| Crystal | Space group | Method | Energy of formation [eV per atom] | experimental value |
|---|---|---|---|---|
| C16H20MnN6O8 | P-1 | r2SCAN+rVV10 | -0.45 | - |
| Mn2 O8 Pa1 Rb3 | C2 | r2SCAN+U | -2.29 | - |
| Ni1 Pt1 | Pm | r2SCAN meta-GGA | -0.10 | Ni1 Pt1 (P4/mmm): formation enthalpy = -19 kJ/mol (298 K, calorimetry) |
| Al1 Ni9 Sb2 | P4/mmm | r2SCAN meta-GGA | -0.21 | - |
| C10H4N4S2 | P21/c | r2SCAN+rVV10 | 0.12 | - |
| Zr3Pd4Zn2 | C2/m | r2SCAN meta-GGA | -0.60 | - |
| Ca1 Fe2 O6 S2 Sr4 | P-4m2 | r2SCAN meta-GGA | -2.46 | - |
| PbFeGe3O7(OH)2·H2O | P21/m | r2SCAN+U | -1.59 | - |
| C7H6ClNO5 | P-1 | r2SCAN+rVV10 | -0.42 | - |
| B6 La1 Mo2 | Immm | r2SCAN meta-GGA | -0.51 | - |
| Br8 Cs1 Ga2 Hg1 | R-3 | r2SCAN+rVV10 | -1.03 | - |
| Fe2 Mn1 | Immm | r2SCAN meta-GGA | 0.14 | - |
| Sb7 Sn1 | Pm | r2SCAN+rVV10 | 0.00 | - |
| Br8 Cu3 Pd1 | C2/m | r2SCAN+rVV10 | -0.41 | - |
| Fe1 Ni12 Rh5 | Cmmm | r2SCAN meta-GGA | -0.01 | - |
| Al8 La3 Y1 | P3m1 | r2SCAN meta-GGA | -0.52 | - |
| B6 Fe2 Mg1 | Immm | r2SCAN meta-GGA | -0.16 | - |
| Al1 Ga2 Mg1 Pd4 | R-3m | r2SCAN meta-GGA | -0.73 | - |
| Au4 La1 | I4/mmm | r2SCAN meta-GGA | -0.63 | - |
| Ba2 Na3 Se6 U1 | C2/m | r2SCAN+rVV10 | -1.72 | - |
| NaTiSe2 | R-3m | r2SCAN meta-GGA | -1.40 | - |
| CsTlWBr6 | P-31c | r2SCAN+U+rVV10 | -0.96 | - |
| La5 N9 Si3 | Cmce | r2SCAN meta-GGA | -1.59 | - |
| KNaPb2As2 | P3m1 | r2SCAN+rVV10 | -0.41 | - |